Calculated properties

With WC, we obtain for 18H-CSi a calculated Eg^dir of 3.114 eV. Experimentally, CSi (3C, F-43m) has a smallest direct gap of 6.0 eV (298 K).

Calculations on monoclinic ordered In₀.₅Ga₀.₅N [Cm, monoclinic] (uniaxial ε_[100] = +1.6%, ε⊥ = 0) with PBE+D3(BJ) yield a calculated Eg^dir of 0.272 eV. When In0.5Ga0.5N (alloy, wurtzite, P63mc) is measured, the band gap is 1.75 eV (film, 295 K, optical absorption).

With HSEsol, we obtain for tetragonal O₃PbTi (uniaxial ε_[110] = +1.6%, ε⊥ = 0) a calculated Eg^dir of 3.494 eV.

With LDA, we obtain for trigonal ordered ZnS₀.₅Se₀.₅ [P3m1, trigonal] a calculated Eg^dir of 1.256 eV.

With r2SCAN, we obtain for trigonal Cd₅S₃Se₃Zn [P3m1, trigonal] (+1% biaxial strain parallel to (0001)) a calculated Eg^dir of 1.175 eV.

With mBJ, we obtain for cubic HfO₆SnSr₂ [Fm-3m, cubic] a calculated Eg^dir of 5.672 eV.

With PBEsol, we obtain for tetragonal SrZrO3 [I4/mcm] a calculated Eg^dir of 3.754 eV.

With GW (G0W0@PBEsol), we obtain for cubic F₆Na₃Y [Fm-3m, cubic] a calculated Eg^dir of 9.066 eV.